DFT results

[PBE] beta-Ni3Sb (Fm-3m): volume = 13.1 A^3/atom [experiment: Ni3Sb (Pmmn): volume 13.02 Å³/atom (diffraction)]
[PET-MAD-S 1.6+D3(BJ) (machine-learned potential)] WMo3Se8 (P-6m2), -1% uniaxial strain along [1-100]: energy relative to the unstrained structure = 1.035 meV atom⁻¹, axial stress under uniaxial loading (tensile positive) = -1.628 GPa
[PBE] monoclinic ZrSiN2O (Cc), constrained to the GeSiN2O lattice: m_e* = 1.62 m_e
[PET-OMat-S (machine-learned potential)] tetragonal Pt3Fe3Co2 (P-4m2): VRH shear modulus G = 71.74 GPa, aggregate Young's modulus Y (VRH) = 183.3 GPa, stiffness matrix element C11 = 198.9 GPa, stiffness matrix element C12 = 130.4 GPa, stiffness matrix element C13 = 95.90 GPa, stiffness matrix element C33 = 199.3 GPa